Within r2SCAN, L12 Pt3Sn (Pm-3m, #221) (remark: without LO-TO splitting) is found to have a highest phonon wavenumber at q = 0 (without LO–TO splitting) of 171 cm^-1.

Nb2W2VC5 (P3m1) was studied in PET-OMat-S (machine-learned potential) (remark: without LO-TO splitting), where its highest phonon wavenumber at q = 0 (without LO–TO splitting) equals 722 cm^-1.

Within PBEsol, YLuPAsO8 (I-4m2, #119) (remark: without LO-TO splitting) is found to have a highest phonon wavenumber at q = 0 (without LO–TO splitting) of 1028 cm^-1.

Within HSE06, Ca3Al2As4 (C2/c) (-2.4% biaxial strain in the (010) plane) (remark: without LO-TO splitting) is found to have a highest phonon wavenumber at q = 0 (without LO–TO splitting) of 383 cm^-1.

Within r2SCAN, YSc3In2N6 (P3m1, #156) ((10-10)-plane biaxial strain: +3%) (remark: without LO-TO splitting) is found to have a highest phonon wavenumber at q = 0 (without LO–TO splitting) of 611 cm^-1.

In experiments on PdSe2 (orthorhombic puckered pentagonal layered, Pbca), the highest zone-centre phonon is 271.5 cm⁻¹ (300 K, Raman). Within HSE06, 1T-PdSe2 (P-3m1) (remark: without LO-TO splitting) is found to have a highest phonon wavenumber at q = 0 (without LO–TO splitting) of 249 cm^-1.

Within rev-vdW-DF2, ZrPtGa (P6_3/mmc, #194) (ε_[11-20] = +1.5%, uniaxial) (remark: without LO-TO splitting) is found to have a highest phonon wavenumber at q = 0 (without LO–TO splitting) of 256 cm^-1.

ilmenite-type zinc metagermanate ((11-20)-plane biaxial strain: +3%) was studied in PBEsol (remark: doubtful: a label or description may not fit the structure that was computed; without LO-TO splitting), where its highest phonon wavenumber at q = 0 (without LO–TO splitting) equals 714 cm^-1.

Hg6BeS2Se5 (R3m, #160) was studied in r2SCAN (remark: without LO-TO splitting), where its highest phonon wavenumber at q = 0 (without LO–TO splitting) equals 526 cm^-1.

Within rVV10, HgCN2 (P21/c) (+1.2% uniaxial strain along [001]) (remark: without LO-TO splitting) is found to have a highest phonon wavenumber at q = 0 (without LO–TO splitting) of 2024 cm^-1.

AsInO3 (Pna2_1, #33) was studied in r2SCAN (remark: without LO-TO splitting), where its highest phonon wavenumber at q = 0 (without LO–TO splitting) equals 682 cm^-1.

Within PBEsol, calcium trisulfide (CaS3) (Aea2, #41) ((001)-plane biaxial strain: -0.75%) (remark: without LO-TO splitting) is found to have a highest phonon wavenumber at q = 0 (without LO–TO splitting) of 479 cm^-1.

Within EAM (force field), TiFe2Co2Au (Imm2, #44) ((001)-plane biaxial strain: -1%) (remark: without LO-TO splitting) is found to have a highest phonon wavenumber at q = 0 (without LO–TO splitting) of 427 cm^-1.

Within HSE12, CaFePtSi2 (I-4m2, #119) (remark: without LO-TO splitting) is found to have a highest phonon wavenumber at q = 0 (without LO–TO splitting) of 419 cm^-1.

NaCl2 (C2/m, #12) was studied in HSE06 (remark: doubtful: it relaxed to a cell whose proportions differ from the given one's by over 8%; without LO-TO splitting), where its highest phonon wavenumber at q = 0 (without LO–TO splitting) equals 518 cm^-1.

Within PET-OMat-S+D3(BJ) (machine-learned potential), SnHf2S2Se4 (C2, #5) (remark: without LO-TO splitting) is found to have a highest phonon wavenumber at q = 0 (without LO–TO splitting) of 291 cm^-1.

Pb3Sn3Se2Te4 (C2/m, #12) ((010)-plane biaxial strain: -1.5%) was studied in r2SCAN (remark: without LO-TO splitting), where its highest phonon wavenumber at q = 0 (without LO–TO splitting) equals 124 cm^-1.

Within r2SCAN+D4, magnesium fluorosilicate (MgSiF6) (Fm-3m, #225) (remark: without LO-TO splitting) is found to have a highest phonon wavenumber at q = 0 (without LO–TO splitting) of 745 cm^-1.

Within PET-OMat-S (machine-learned potential), TaV3P2 (I4mm) (remark: without LO-TO splitting) is found to have a highest phonon wavenumber at q = 0 (without LO–TO splitting) of 419 cm^-1.

Within PBEsol, AuZn2AlTe4 (I-42m, #121) (remark: without LO-TO splitting) is found to have a highest phonon wavenumber at q = 0 (without LO–TO splitting) of 309 cm^-1.

CoAlCu (I4mm, #107) was studied in HSE06 (remark: without LO-TO splitting), where its highest phonon wavenumber at q = 0 (without LO–TO splitting) equals 325 cm^-1.

Within HSE06, Ca3Zn2Ga (P4/mmm, #123) ((100)-plane biaxial strain: +0.5%) (remark: without LO-TO splitting) is found to have a highest phonon wavenumber at q = 0 (without LO–TO splitting) of 181 cm^-1.

Na2NiZnO4 (P2/m) (+2.4% uniaxial strain along [100], other dimensions held) was studied in PET-MAD-S 1.6 (machine-learned potential) (remark: without LO-TO splitting), where its highest phonon wavenumber at q = 0 (without LO–TO splitting) equals 564 cm^-1.

Within PET-OMat-S (machine-learned potential), Fe3PtNi2 (P3m1) (remark: without LO-TO splitting) is found to have a highest phonon wavenumber at q = 0 (without LO–TO splitting) of 292 cm^-1.